DFT results

C1 Cu1 Nb1 O5 [C2/m, No. 12] by r2SCAN+rVV10 → density 4.00 g/cm³, energy above competing phases 142 meV/atom, cohesive energy 5.88 eV/atom
BiMo2O6 [C2/c] by r2SCAN+rVV10 → net moment 0.00 μB/atom
Al1 Sc1 Se3 [Cmc2_1, No. 36] by r2SCAN+rVV10 → calculated band gap 1.80 eV
O5 Ru1 Sr1 [P4/mcc, No. 124] by r2SCAN → energy of formation -1.43 eV/atom
Cs4NaPbNS3 [P-1] by HSE06 → energy of formation -0.86 eV/atom
Ni1 Y1 Zn4 [P-6m2, No. 187] by r2SCAN → density 7.09 g/cm³, energy above competing phases 36 meV/atom, cohesive energy 2.79 eV/atom, states at Fermi level 0.45 per eV per atom
Co1 Ge1 Mn6 [Amm2, No. 38] by r2SCAN → net moment 1.06 μB/atom
Y4TiSb5 [R-3m] by r2SCAN+rVV10 → density 6.00 g/cm³, energy above competing phases 28 meV/atom, cohesive energy 4.84 eV/atom, states at Fermi level 0.18 per eV per atom
Ga1 Ni1 Sc1 [Pnma, No. 62] by r2SCAN → volume 15.5 Å³/atom
Bi1 Gd1 O3 [R-3, No. 148] by r2SCAN → volume 15.9 Å³/atom
WMoSi4 [P4/mmm] by r2SCAN → net moment 0.00 μB/atom
Ga1 Sb3 Sr3 [P2_1/c, No. 14], no spin by r2SCAN → density 4.85 g/cm³, cohesive energy 3.33 eV/atom; vs observed: Ga1 Sb3 Sr3 (monoclinic, P21/c): density = 4.92 g/cm³ (from X-ray cell)
Au1 Cr1 F3 [C2/m, No. 12] by r2SCAN+U → volume 17.0 Å³/atom
B1 SrTe by HSE06 → calculated least direct gap 3.26 eV; vs observed: smallest direct gap = 3.6 eV (optical spectroscopy)
Al2Te3 [P21/c] by r2SCAN+rVV10 → energy of formation -0.53 eV/atom; vs observed: Al2Te3 (phase not stated): formation enthalpy = -78 kcal/mol, or -0.676 eV/atom (298 K, combustion microbomb calorimetry)
Be3Bi2P4 [C2/m] by r2SCAN+rVV10 → energy of formation -0.20 eV/atom